According to GW (G0W0 from PBE), YScSi2O7 [C2] has a calculated bandgap of 7.63 eV. At the HSE06 hybrid DFT level, BaSc2Si2 [P4mm] shows a calculated bandgap of 1.21 eV. At the HSE06@PBE level, ordered Na0.75Rb0.25F [Cmmm] shows a calculated bandgap of 7.48 eV. According to GGA-PBE, ordered Mg0.125Zn0.875O [Pm] (+1.6% equibiaxial strain in (010), other strain components zero) has a calculated bandgap of 0.90 eV. At the GGA-PBE level, R-niobium pentoxide shows a calculated bandgap of 2.26 eV. Experimentally, Nb2O5 (phase not stated) has a band gap of 3.4 eV (n-type). According to HSE06@PBE, 2H-tungsten disulfide has a calculated bandgap of 1.45 eV. Experiment gives WS2 (P63/mmc) a band gap of 1.35 eV (layer-type). According to HSE06@PBE, BiSbCl3I3 [P3] has a calculated bandgap of 2.87 eV. According to B3LYP+D3(BJ)-ATM, SnTi2O6 [C2] (biaxially strained by +1.5% in the (001) plane) has a calculated bandgap of 5.54 eV. At the GGA-PBE level, InB7N8 [Amm2] shows a calculated bandgap of 0.94 eV. At the GGA-PBE level, B3PSb2 [P3m1] (biaxially strained by +1% in the (0001) plane) shows a calculated bandgap of 0.54 eV. At the optB86b-vdW+U level, TaVO5 [P21/m] (using the TaNbO5 cell parameters) shows a calculated bandgap of 1.20 eV. According to MS2, InBiGaAlSb4 [Aem2] has a calculated bandgap of 0.00 eV. At the GGA-PBE level, manganese(II,III) oxide [Fd-3m] (at 8 gigapascals) shows a calculated bandgap of 0.00 eV. According to PW91, half-Heusler MgCuBi (biaxially strained by +0.75% in the (110) plane) has a calculated bandgap of 0.00 eV. According to HSE06@PBE, ordered Hf0.25Zr0.75Se2 [P-43m] (at 2 gigapascals) has a calculated bandgap of 1.50 eV. At the DFT-LDA level, Pb2HfRuO6 [C2/m] shows a calculated bandgap of 0.00 eV. According to GGA-PBE, Ca2TiSnO6 [P4/mmm] has a calculated bandgap of 1.87 eV. According to GLLB-SC, WHfSi2O8 [Imm2] (+2% biaxial strain in the (001) plane) has a calculated bandgap of 1.21 eV. At the GGA-PBEsol level, Ga3AlSb2As2 [P3m1] shows a calculated bandgap of 0.00 eV. According to PBE0, HfGeSi4N8 [I-4] has a calculated bandgap of 4.43 eV. According to r2SCAN meta-GGA, cubic perovskite cesium cadmium bromide [Pm-3m] has a calculated bandgap of 1.39 eV. Experimentally, CsCdBr3 (P63/mmc) has an optical gap of 4.1 eV (experimental value quoted from earlier work). According to PBE+D3(BJ), a sheet of SnCuO2 has a calculated bandgap of 0.00 eV. According to DFT-LDA, In4NPAs2 [R3m] has a calculated bandgap of 0.00 eV. At the HSE06 hybrid DFT level, La2CoSnO6 [Fm-3m] shows a calculated bandgap of 0.00 eV.